Calculated properties

Mo₂FeCoIr₄ in No. 47 (1 + 1 superlattice) was studied in DFT (r2SCAN), where its formation enthalpy equals -0.1 eV per atom. Pt2Al3 in P-3m1 was studied in OFR2 (remark: doubtful: it includes the strain energy of another functional's geometry), where its formation enthalpy equals -1.0 eV per atom. Measurements on it find a formation enthalpy of -475 kJ/mol (quoted from the de Boer and Pretorius compilations). Within RPA@PBEsol, B2 NiMn in No. 221 (remark: doubtful: it includes the strain energy of another functional's geometry) is found to have a formation enthalpy of -0.2 eV per atom. Within Stillinger-Weber (force field), Zn₂Cd₂S₂SeTe in No. 81 (2 + 2 superlattice) is found to have a volume per atom of 25 Å³/atom.